Simulation summary

AlCrB3 (Cm, No. 8), germanium substitutional on boron (Ge_B) (site 2 of 3), substituted fraction x = 1/18 / PBEsol / substitution energy: 1.59 eV
Al2Ga4P3Sb3 (Cm, No. 8) / LDA (remark: doubtful: the gap is so narrow that the bands may be inverted) / hole mass (harmonic mean over directions): 0.149 m_e
SrNi2As2 (I4/mmm), (101) surface, 3.9 Å film / PBE / mean distance to the nearest neighbour: 2.433 Å / distance between the film's outermost nuclei: 2.909 Å / shortest distance between two atoms: 2.296 Å
AlGaIn2P4 (Cm, No. 8), (010)-oriented surface, d_slab = 4.0 Å / PBEsol / surface energy: 0.59 J/m2
Y5Gd (Amm2, No. 38), (010)-oriented surface, d_slab = 3.6 Å / r2SCAN / net magnetic moment: 1.85 μB/atom
Sn3SiGe3C (P3m1, No. 156) / SCAN / density of states within about 0.4 eV of the Fermi level: 0.253 states/eV per atom
NiPd (C2/m, No. 12), (100)-oriented surface, d_slab = 8.7 Å / MACE-MPA-0 (machine-learned potential) / surface energy: 1.56 J/m2
Sn3CuO4 (P4mm, No. 99), aluminum substitutional on tin (Al_Sn) (site 1 of 3), 8.33% Al-doped / LDA / density of states within about 0.4 eV of the Fermi level: 0.116 states/eV per atom
indium (In) (I4/mmm, No. 139), (001)-oriented surface, d_slab = 13.7 Å / PBEsol / calculated band gap: 0.00 eV; vs lab value: bulk In (I4/mmm): band gap = 0 eV (a metal, no gap)
Al6Cu5Ir (Pmmm, No. 47), neutral copper vacancy (V_Cu) (next to 8 Al), 24-site supercell, all Δμ = 0 relative to the elemental phases / PET-MAD-S 1.6 (machine-learned potential) / formation energy: 0.03 eV
Hf3P2 (Pnma, No. 62) / PBEsol / lattice constant a: 10.09 Å / lattice constant b: 3.554 Å / lattice constant c: 9.759 Å; vs lab value: a = 10.128, b = 3.571, c = 9.868 Å (293 K, diffraction, on the paper's own axes)
In3AlGaP5 (Cm), (010) surface, 4.0 Å film / HSE06@PBE / electron affinity: 3.43 eV